Computed values

r2SCAN meta-GGA run on rhombohedral BCo in R3̄m finished: net spin moment = 0.00 μB/atom
r2SCAN meta-GGA run on trigonal C₂Fe₂U in P3̄m1 finished: net spin moment = 0.00 μB/atom
r²SCAN+rVV10 run on cubic BiNd in Fm3̄m (remark: 4f moments left out) finished: net spin moment = 0.00 μB/atom
r2SCAN meta-GGA run on RbSO4F in P-1 finished: net spin moment = 0.00 μB/atom
DFT (PBE) run on double perovskite Ba₂MnO₆Re finished: net spin moment = 0.40 μB/atom [experiment: saturation moment per atom = 0.391 μB]
r2SCAN meta-GGA run on tetragonal N₂Ta₂W in I4/mmm finished: net spin moment = 0.00 μB/atom
vdW-DF-cx run on monoclinic AuITe in P2₁/c finished: net spin moment = 0.00 μB/atom
r²SCANh run on Mg2Si in Fm-3m finished: net spin moment = 0.00 μB/atom
r²SCAN+rVV10 run on LiCaGaN2 in P21/c finished: net spin moment = 0.00 μB/atom
r2SCAN meta-GGA run on orthorhombic La₂Ni₂Zn in Immm finished: net spin moment = 0.00 μB/atom
r2SCAN meta-GGA run on orthorhombic BiLiO₃ in Pnna finished: net spin moment = 0.00 μB/atom
HSE06 hybrid DFT run on Al2VO4 in Imma finished: net spin moment = 0.00 μB/atom
DFT (PBE) run on orthorhombic AgF₃K in Pnma finished: net spin moment = 0.00 μB/atom
r²SCAN+rVV10 run on trigonal HfHgSe₂ in P3̄m1 finished: net spin moment = 0.00 μB/atom
r²SCAN+rVV10 run on Li2Ba3Cd2S6 in P-3m1 finished: net spin moment = 0.00 μB/atom
r²SCAN+U run on orthorhombic Cr₂CsF₆ in Imma (remark: the magnetic order is undecided) finished: net spin moment = 0.78 μB/atom
r²SCAN+rVV10 run on tetragonal H₂Na₄O₄ in I4/mmm finished: net spin moment = 0.00 μB/atom
r2SCAN meta-GGA run on CaSn2 in P-3m1 finished: net spin moment = 0.00 μB/atom
r2SCAN meta-GGA run on hexagonal FeGaNb in P6̄2m (remark: the magnetic order is undecided) finished: net spin moment = 0.22 μB/atom
r²SCAN+D4 run on monoclinic Pt₂Te₃ in P2₁/m finished: net spin moment = 0.00 μB/atom
r2SCAN meta-GGA run on Sc2Co17 in R-3m finished: net spin moment = 1.50 μB/atom
r2SCAN meta-GGA run on monoclinic CoMoO₅P in C2/c finished: net spin moment = 0.00 μB/atom
r2SCAN meta-GGA run on hexagonal AsHf₆Pt₂ in P6̄2m finished: net spin moment = 0.00 μB/atom
DFT (PBE) run on CuPt-ordered InSb₀.₅As₀.₅ in R3m finished: net spin moment = 0.00 μB/atom
r2SCAN meta-GGA run on RbK2Mg2F7 in I4/mmm finished: net spin moment = 0.00 μB/atom
r²SCAN+U+rVV10 run on monoclinic AgCl₅Fe₂O in Cm finished: net spin moment = 0.00 μB/atom
r2SCAN meta-GGA run on tetragonal Mn₃N₄Th in I4̄2m finished: net spin moment = 0.39 μB/atom
r²SCAN+D4 run on triclinic Cl₂GaI₅Pt in P1̄ finished: net spin moment = 0.00 μB/atom
DFT (PBE) run on rhombohedral Be₃N₉Ti₇ in R3m finished: net spin moment = 0.00 μB/atom
r2SCAN meta-GGA run on tetragonal Li₂O₄SiZn in I4̄ finished: net spin moment = 0.00 μB/atom
r²SCAN+U run on trigonal GaLiMn₂O₆ in P31c finished: net spin moment = 0.60 μB/atom
r2SCAN meta-GGA run on tetragonal B₂HfNi₂ in I4/mmm finished: net spin moment = 0.00 μB/atom